Within PBE, ZrHf3O8 in P-42m is found to have a volume of 11.3 A^3/atom.
Al4ScLuO8 in C2/m was studied in PBEsol, where its volume equals 10.9 A^3/atom.
Experiment gives unstrained PbO (P4/nmm) a volume of 19.84 Å³/atom (diffraction). Within rev-vdW-DF2, tetragonal PbO (+0.75% biaxial strain in the (001) plane) is found to have a volume of 20.5 A^3/atom.
WSTe in Pm (+1% biaxial strain in the (001) plane) was studied in rev-vdW-DF2, where its volume equals 22.2 A^3/atom.
Gd3AsO7 in C222_1 was studied in PBE+U, where its volume equals 13.3 A^3/atom.
Within LDA, CdHgS2 in P3m1 is found to have a volume of 24.7 A^3/atom.
Within PBE, TiWAl in P-6m2 (at 2.5 GPa) is found to have a volume of 15.7 A^3/atom.
Within PBE, Al2Nb in Fm-3m is found to have a volume of 20.3 A^3/atom.
In the lab, unstrained LaAlO3 (Pm-3m) shows a volume of 11.08 Å³/atom (diffraction). Within r2SCAN, LaAlO3 in Imma (+2.4% biaxial strain in the (001) plane) is found to have a volume of 11.3 A^3/atom.
NbZrN2 in P-6m2 (+1.5% uniaxial strain along [11-20]) was studied in PET-OMat-S (machine-learned potential), where its volume equals 11.5 A^3/atom.
Within PET-MAD-S 1.6 (machine-learned potential), AlGa5N6 in Cm (at 2.5 GPa) is found to have a volume of 11.1 A^3/atom.
AlInCu2O5 in P6_3/mmc was studied in PBEsol, where its volume equals 11.2 A^3/atom.
Within PET-OMat-S (machine-learned potential), ZnFeNiO4 in Imma is found to have a volume of 10.7 A^3/atom.
V4TaC5 in I4/mmm was studied in LDA, where its volume equals 9.2 A^3/atom.
Experimentally, unstrained Fe4LaP12 (Im-3) has a volume of 14.13 Å³/atom (diffraction). filled skutterudite Fe4LaP12 (+1.5% biaxial strain in the (001) plane) was studied in LDA, where its volume equals 13.8 A^3/atom.
Nb2TiHf3N6 in P-3m1 was studied in MACE-MPA-0 (machine-learned potential), where its volume equals 11.1 A^3/atom.